{"compound": "ordered Mg0.2Zn0.8O", "space_group": "I4/mmm", "system": "+0.75% biaxial strain parallel to (100)", "method": "GGA-PBEsol", "lowest zone-centre optic mode frequency (negative when imaginary) [cm-1]": 88.42, "average lattice thermal conductivity at 300 K [W/(m·K)]": 8.823, "κ_L perpendicular to c at 300 K [W/(m·K)]": 9.459, "directionally averaged lattice thermal conductivity at 300 K without isotope scattering [W/(m·K)]": 8.909}
{"compound": "beta-GaN", "system": "+2% biaxial strain parallel to (110)", "experiment": "unstrained GaN (zincblende, F-43m): band gap = 3.3 eV (low temperature)", "method": "HSE", "calculated minimum vertical band gap [eV]": 2.648}
{"compound": "LiPbRuTa", "space_group": "F-43m", "method": "GGA-PBEsol", "stiffness matrix element C44 [GPa]": 78.45, "Poisson's ratio (Voigt–Reuss–Hill average)": 0.329, "aggregate compressional wave velocity V_P [km s⁻¹]": 4.357, "isotropic aggregate V_S [km s⁻¹]": 2.197, "Debye temperature Θ_D from the average sound velocity [K]": 291.5}
{"compound": "Ba3CoN2O", "space_group": "P4/mmm", "method": "HSE", "volume per atom [Å³ per atom]": 21.8}
{"compound": "ZnCdSSe", "space_group": "Cm", "system": "at 1.5 GPa", "experiment": "Cd0.5Zn0.5S0.5Se0.5 (wurtzite, P63mc): band gap = 2.45 eV (film, 300 K, optical transmission)", "method": "evGW@r2SCAN", "calculated E_g [eV]": 2.66}
{"compound": "CuGaSTe", "space_group": "I212121", "method": "r²SCAN", "volume per atom [Å³ per atom]": 22.7}
{"compound": "HfAgGa2", "space_group": "P4/mmm", "system": "on the lattice of NbAgGa2", "method": "r²SCAN", "remark": "doubtful", "average Fermi velocity [10⁵ m/s]": 7.668}
{"compound": "CoB", "space_group": "Pnma", "experiment": "volume = 7.86 Å³/atom (diffraction)", "method": "MACE-MPA-0 (machine-learned potential)", "volume per atom [Å³ per atom]": 7.8}